Simulation summary

HSE06 run on Ru2GeSi in P21, -3% biaxial strain in the (001) plane, other dimensions held (remark: doubtful: the step to a band edge, which was taken from another method's bands, may not hold here) finished: theoretical smallest direct gap = 0.553 eV; vs lab value: unstrained RuSi0.5Ge0.5 (alloy, P213): band gap = 0.2 eV (electrical transport)
MACE-MPA-0 (machine-learned potential) run on Ba2ZrNbO6 in Fm-3m finished: formation energy = -3.13 eV/atom
CHGNet 0.3.0 (machine-learned potential) run on orthorhombic SnSiO4 in No. 65, shear strain of +5.4% between the [100] and [001] directions finished: lowest optical phonon at the zone centre (negative if imaginary) = 119.8 cm⁻¹
PET-MAD-S 1.6 (machine-learned potential) run on ZrTaC2 in Pmm2 finished: formation energy = -0.29 eV/atom
r2SCAN run on tetragonal AlCoPtRu2 in No. 107 finished: density of states within about 0.2 eV of the Fermi level = 0.994 states/eV per atom, spin polarisation near the Fermi level = -2.10 %, largest spin moment on one atom = 1.968 μB
PBE run on SnGeRhVTe6, 2D slab, isotropic in-plane strain of +2.4% (remark: doubtful) finished: ionization energy = 4.98 eV
PET-OMAD-S (machine-learned potential) run on tetragonal TaP (tantalum phosphide) in No. 109, -1.6% axial strain in the [100] direction finished: lowest optical phonon at the zone centre (negative if imaginary) = 133.6 cm⁻¹
PBEsol run on MoSeTe, 2D slab, isotropic in-plane strain of -1.2% (remark: doubtful) finished: ionization energy = 5.51 eV